## Hf2NbMo3 in R-3m, W substituting for Hf, 1 in 8
PBEsol results
N(E) within ~0.4 eV of E_F: 0.618 states/eV per atom

## La2FeMoCu2Al10 in C2
PBEsol results
calculated bandgap: 0.0 eV

## CsZnInP2 in C2/m, (100) surface, 13.3 Å film
HSE06 results
calculated bandgap: 1.4 eV

## ordered Mg0.125Zn0.875O in Cm, No. 8, neutral vacancy on the Zn sublattice (site 3 of 7), 32-atom cell
r2SCAN results
mean radial shift ⟨Δr⟩ of the defect's first neighbours (negative if inward): 0.167 angstrom
maximum change in position of a host atom: 0.203 angstrom

## AuSnAs (1 0 0) surface in C2, No. 5, 10.0 Å film
r2SCAN results
WF: 5.0 eV

## Ba2CaAu in P4/mmm, Zn substituting for Au, 1 in 8
r2SCAN+SOC results
substitution energy E_sub: 1.2 eV

## Sc4Rh2Ga in R-3m
PBEsol results
N(E) within ~0.4 eV of E_F: 0.648 states/eV per atom

## Mn4Co5Pd in P4/mmm, No. 123
PBEsol results
lattice constant a: 2.799 angstrom
lattice parameter c: 14.47 angstrom
density: 9.096 g cm⁻³
⟨d_NN⟩: 2.420 angstrom
mean interatomic distance between palladium and its 8 nearest neighbouring atoms: 2.616 angstrom

## LaTlSeTe in R3m, (11-20) surface, 8.9 Å film
rSCAN results
conduction band minimum below the vacuum level: 2.8 eV

## Zn3Al (11-20) surface in R-3m, No. 166, 7.0 Å film
LDA results
WF: 4.1 eV

## MgAg3 in P63/mmc, (0001) surface, 4.7 Å film
r2SCAN results
N(E) within ~0.2 eV of E_F: 0.336 states/eV per atom

## Ca2BiTaO6 in R-3, No. 148, Sn on the Bi site, 1 in 4
HSE06 results
calculated widest band gap in the vicinity of the Fermi level: 1.525 eV
calculated HOMO-LUMO gap: 0.000 eV

## NiAs-type AlP in P63/mmc
HSE06 results
N(E) within ~0.2 eV of E_F: 0.088 states/eV per atom

## NaLi2BiO4 in Fmmm, No. 69
PBEsol results
remark: doubtful: it relaxed to a cell whose proportions differ from the given one's by over 8%
median of the optical transition energies: 4.910 eV
enthalpy of mixing ΔH_mix from the I4/mmm end members Li3BiO4 and Na3BiO4: 20.02 meV per atom

## In2GaAl4P7 in Cm, No. 8, neutral Ga antisite on the Al site (site 3 of 4), 28-atom cell
r2SCAN results
calculated widest band gap in the vicinity of the Fermi level: 1.804 eV
calculated HOMO-LUMO gap: 1.804 eV

## VTeI in P21/m, sheet, 1 layer
MVS results
VBM depth below vacuum: 5.4 eV

## Na4UO5 in I4/m, No. 87
HISS+SOC results
calculated bandgap: 4.8 eV

## CaNi3Al2 in P6/mmm, No. 191, Zr on the Ca site, 1 in 6
r2SCAN results
substitution energy E_sub: -0.2 eV

## FrAg2CuSe2 in C2/m, neutral Ag-on-Cu antisite, 24-atom cell
HISS results
calculated widest band gap in the vicinity of the Fermi level: 3.046 eV
calculated HOMO-LUMO gap: 3.046 eV

## SrTeO4 in C2/c, No. 15, neutral Sr antisite on the Te site, 24-atom cell
HSE06 results
remark: doubtful: two programs disagree under PBEsol
calculated widest band gap in the vicinity of the Fermi level: 1.911 eV
largest local magnetic moment (spin contribution): 1.039 Bohr magnetons

## CdSiO3 in R-3, No. 148
MACE-MPA-0 (machine-learned potential) results
atomic volume: 11 A^3/atom
measured: CdSiO3 (P21/c): volume 12.62 Å³/atom (293 K, diffraction)

## FePtNi2 (1 0 0) surface in I4/mmm, No. 139, 7.3 Å film
HSE06 results
remark: doubtful: the cells may be in different spin or electronic states, so their differences needn't come from the stated change
N(E) within ~0.2 eV of E_F: 0.232 states/eV per atom
electron spin polarization in an energy window around E_F: -30.13 %
largest local magnetic moment (spin contribution): 3.501 Bohr magnetons

## Nb13Pd3 in Amm2
WC results
N(E) within ~0.4 eV of E_F: 0.914 states/eV per atom

## La2C2O in C2/c, (010) surface, 4.3 Å film
PBEsol results
WF: 1.8 eV

## Mg4ZnSTe3Se in P1
PBEsol results
m_e*: 0.17 m₀

## RhCu3Pd2 in P4/mmm
PBEsol results
lattice constant a: 2.687 angstrom
lattice parameter c: 10.71 angstrom
density: 10.87 g cm⁻³
⟨d_NN⟩: 2.603 angstrom
mean interatomic distance between copper and its 12 nearest neighbouring atoms: 2.634 angstrom

## MgNi2Si2 in I4/mmm, In substituting for Si, 1 in 10
r2SCAN+rVV10 results
N(E) within ~0.4 eV of E_F: 0.464 states/eV per atom

## K4CdP2 in R-3m
r2SCAN results
B_0: 18 GPa

## CdZn6O7 in C2, No. 5, N on the O site (site 1 of 4), 7.14% N
HISS results
calculated widest band gap in the vicinity of the Fermi level: 2.414 eV
calculated HOMO-LUMO gap: 2.414 eV
net μ_spin per cell: 1 Bohr magnetons
largest local magnetic moment (spin contribution): 0.649 Bohr magnetons

## hexagonal Pd2Ge
LDA results
N(E) within ~0.4 eV of E_F: 0.232 states/eV per atom

## ordered Cd0.6Hg0.4Se in Cm, No. 8, neutral vacancy on the Se sublattice (site 3 of 3), 30-atom cell, from the pure elements
LDA results
formation enthalpy: 2.1 eV

## TaW3SSe7 in Cm, No. 8, neutral vacancy on the Se sublattice (site 3 of 7), 24-atom cell, from the pure elements
r2SCAN+SOC results
remark: doubtful: it includes the strain energy of another functional's geometry
formation enthalpy: 2.4 eV